Calculated properties

TaMoCN (P3m1) / LDA / volume 10.4 Å³/atom
GeSi₃C₄ (Amm2) / GFN1-xTB (tight binding) / volume 11.5 Å³/atom
LiNbO3-type zinc metagermanate (R3c), +2% biaxial strain in the (0001) plane / rigid-ion Morse (force field) / volume 9.7 Å³/atom
copper(II) selenide (P4/nmm) / PBE+D3(BJ) / volume 18.0 Å³/atom [expt.: CuSe (P63/mmc): volume = 19.31 Å³/atom (diffraction)]
NbWS₂Se₂ (P6̄m2) / PBE+D3(BJ) / volume 19.2 Å³/atom
rock-salt lithium iodide / SevenNet-l3i5 (machine-learned potential) / volume 27.3 Å³/atom [expt.: volume = 27.00 Å³/atom (diffraction)]
Li₅HfNAs₂ (P4/mmm) / LDA / volume 14.2 Å³/atom
PtNi2GeSi2 (Pmm2), at 4 GPa / PBE / volume 13.1 Å³/atom
La₂CoIn₅Ga₅ (I4̄m2) / r2SCAN / volume 23.0 Å³/atom
1T-tin diselenide (P3̄m1) / PBE+D3(BJ) / volume 25.6 Å³/atom [expt.: volume = 25.64 Å³/atom (diffraction)]
W₂MoO₉ (Cmmm), -2.25% biaxial strain in the (001) plane / r2SCAN / volume 14.4 Å³/atom
Fe₂CoPd (P4/mmm) / MACE-MPA-0 (machine-learned potential) / volume 12.9 Å³/atom
Heusler ZrCu2Al (Fm-3m) / EAM (force field) / volume 15.2 Å³/atom
Cu₃In₅Sn₃Sb (Amm2), +0.8% uniaxial strain along [010] / PET-OMat-S (machine-learned potential) / volume 24.8 Å³/atom
In₂GaAs₃ (P3m1) / SevenNet-l3i5 (machine-learned potential) / volume 27.7 Å³/atom
Ta₃WC₂N₂ (Cm), -1.2% biaxial strain in the (100) plane / PET-OMAD-S (machine-learned potential) / volume 10.5 Å³/atom
NiAs-type magnesium telluride, +1% biaxial strain in the (10-10) plane / BLYP / volume 28.8 Å³/atom [expt.: unstrained MgTe (P63mc): volume = 33.00 Å³/atom (diffraction)]
ZrSiO4 (P-3m1) / PET-OMAD-S (machine-learned potential) / volume 22.5 Å³/atom [expt.: ZrSiO4 (I41/amd): volume = 10.90 Å³/atom (diffraction)]
InGaPAs (P3m1) / PBE / volume 25.1 Å³/atom
Mg2HgZn2O5 (R3m) / PBE / volume 13.3 Å³/atom
Fe₂CoNi (P4/mmm), -1% biaxial strain in the (001) plane / MEAM (force field) / volume 11.5 Å³/atom
TaWPt₂Te₈ (P2/m) / r2SCAN (remark: doubtful: it relaxed to a cell whose proportions differ from the given one's by over 8%) / volume 28.2 Å³/atom
Li₂HfMoO₆ (R3), -1% uniaxial strain along [0001] / PET-OMat-S (machine-learned potential) / volume 10.8 Å³/atom
MnFeGe (P6₃/mmc), +0.5% biaxial strain in the (0001) plane / CHGNet 0.3.0 (machine-learned potential) / volume 12.5 Å³/atom